At the DFT (r2SCAN) level, monoclinic Ag3PdF7 (silver palladium fluoride) (No. 8) shows a r²SCAN energy gap without spin-orbit interaction of 0.83 eV.

According to DFT (r2SCAN), PtSeS (P3m1) has a r²SCAN energy gap without spin-orbit interaction of 0.26 eV.

According to DFT (r2SCAN), monoclinic C2P4O4S4F4 (No. 13) has a r²SCAN energy gap without spin-orbit interaction of 4.23 eV.

According to DFT (r2SCAN), trigonal Cs3Cd2GeCl9 (No. 164) has a r²SCAN energy gap without spin-orbit interaction of 1.95 eV.

According to DFT (r2SCAN), orthorhombic SnGeS2 (No. 26) has a r²SCAN energy gap without spin-orbit interaction of 1.08 eV.

At the DFT (r2SCAN) level, rhombohedral ThHfFe2H6 (thorium hafnium iron hydride) (No. 166) shows a r²SCAN energy gap without spin-orbit interaction of 0.85 eV.

According to DFT (r2SCAN), Li2Mg3F8 (Cmce) has a r²SCAN energy gap without spin-orbit interaction of 7.93 eV.

At the DFT (r2SCAN) level, trigonal RbBaAlF6 (rubidium barium aluminum fluoride) (No. 163) shows a r²SCAN energy gap without spin-orbit interaction of 6.96 eV.

According to DFT (r2SCAN), monoclinic Ag2HgSiTeS3 (No. 8) has a r²SCAN energy gap without spin-orbit interaction of 0.55 eV.

At the DFT (r2SCAN) level, Sr6Bi2O11 (P1) shows a r²SCAN energy gap without spin-orbit interaction of 2.06 eV.

At the DFT (r2SCAN) level, orthorhombic Ac2In(SH)S4 (No. 36) shows a r²SCAN energy gap without spin-orbit interaction of 1.87 eV.

At the DFT (r2SCAN) level, C4H3N5O3 (P21/c) shows a r²SCAN energy gap without spin-orbit interaction of 1.69 eV.

At the DFT (r2SCAN) level, triclinic BaCdP2O7 (No. 2) shows a r²SCAN energy gap without spin-orbit interaction of 4.53 eV.

At the DFT (r2SCAN) level, triclinic C13H10Cl2N2PdS (No. 2) shows a r²SCAN energy gap without spin-orbit interaction of 1.63 eV.

According to DFT (r2SCAN), orthorhombic LiCN (No. 62) has a r²SCAN energy gap without spin-orbit interaction of 6.12 eV.

According to DFT (r2SCAN), trigonal S (No. 152) has a r²SCAN energy gap without spin-orbit interaction of 2.13 eV. In experiments on S (Fddd), the band gap is 2.5 eV.

At the DFT (r2SCAN) level, orthorhombic Ag4Br3Cl (No. 59) shows a r²SCAN energy gap without spin-orbit interaction of 1.57 eV.

According to DFT (r2SCAN), monoclinic SrV2O2F8 (No. 12) has a r²SCAN energy gap without spin-orbit interaction of 3.64 eV.

According to DFT (r2SCAN), orthorhombic RbLiBr2 (rubidium lithium bromide) (No. 63) has a r²SCAN energy gap without spin-orbit interaction of 5.07 eV.

At the DFT (r2SCAN) level, 3R-MoTe2 shows a r²SCAN energy gap without spin-orbit interaction of 0.94 eV. Experiment gives MoTe2 (2H, P63/mmc) a band gap of 1.0 eV.

According to DFT (r2SCAN), monoclinic Rb2NaGaO3 (rubidium sodium gallium oxide) (No. 12) has a r²SCAN energy gap without spin-orbit interaction of 3.32 eV.

At the DFT (r2SCAN) level, tetragonal NaCuIn2Te4 (sodium copper indium telluride) (No. 82) shows a r²SCAN energy gap without spin-orbit interaction of 0.79 eV.

According to DFT (r2SCAN), triclinic CsYGe2Cl8 (No. 2) has a r²SCAN energy gap without spin-orbit interaction of 3.70 eV.

According to DFT (r2SCAN), rhombohedral RbK(BF4)2 (No. 166) has a r²SCAN energy gap without spin-orbit interaction of 8.93 eV.

At the DFT (r2SCAN) level, monoclinic HgTcO4F (No. 12) shows a r²SCAN energy gap without spin-orbit interaction of 2.69 eV.

At the DFT (r2SCAN) level, orthorhombic Sc2SnS4 (scandium tin sulfide) (No. 63) shows a r²SCAN energy gap without spin-orbit interaction of 0.74 eV.

At the DFT (r2SCAN) level, triclinic C11H8IN3O (No. 2) shows a r²SCAN energy gap without spin-orbit interaction of 2.25 eV.

According to DFT (r2SCAN), Mg2SnS4 (P4122) has a r²SCAN energy gap without spin-orbit interaction of 1.91 eV. Measurements on Mg2SnS4 (orthorhombic, Pnma) find a band gap of 2.05 eV (approximate).

According to DFT (r2SCAN), orthorhombic FrAuS2 (francium gold sulfide) (No. 63) has a r²SCAN energy gap without spin-orbit interaction of 1.28 eV.

At the DFT (r2SCAN) level, orthorhombic TaAsO4 (No. 52) shows a r²SCAN energy gap without spin-orbit interaction of 3.35 eV.

At the DFT (r2SCAN) level, tetragonal Sr2CeF8 (strontium cerium fluoride) (No. 121) shows a r²SCAN energy gap without spin-orbit interaction of 3.13 eV.

According to DFT (r2SCAN), CsNaSi2O5 (Pna21) has a r²SCAN energy gap without spin-orbit interaction of 5.31 eV.